At the DFT-PBE level, orthorhombic Ag3 Pd1 (No. 58) shows a volume of 17.1 Å³/atom. According to PBE+D3(BJ), trigonal Hf1 Te2 (No. 164) has a volume of 28.5 Å³/atom. At the SevenNet-l3i5 (machine-learned potential) level, fluorite-type CoSi<sub>2</sub> (No. 225) ((001) in-plane biaxial strain of +2%) shows a volume of 13.0 Å³/atom. When unstrained CoSi2 (Fm-3m) is measured, the volume is 12.87 Å³/atom (diffraction). At the MACE-MPA-0+D3(BJ) (machine-learned potential) level, tetragonal BiOBr (No. 129) ((001) in-plane biaxial strain of +2.4%) shows a volume of 20.9 Å³/atom. In experiments on unstrained BiOBr (P4/nmm), the volume is 20.64 Å³/atom (diffraction). According to LAK, α-FeSi<sub>2</sub> (ε_[100] = -0.75%, uniaxial) has a volume of 12.3 Å³/atom. As measured, unstrained FeSi2 (P4/mmm) has a volume of 12.47 Å³/atom (diffraction). According to DFT-PBE, L12 NbRu<sub>3</sub> (No. 221) has a volume of 14.7 Å³/atom. According to DFT-PBEsol, rhombohedral C2 Si1 Ti1 (No. 160) (ε_[0001] = +1.2%, uniaxial) has a volume of 11.7 Å³/atom. At the DFT-PBEsol level, fluorite HfO<sub>2</sub> shows a volume of 10.7 Å³/atom. As measured, it has a volume of 11.15 Å³/atom (diffraction).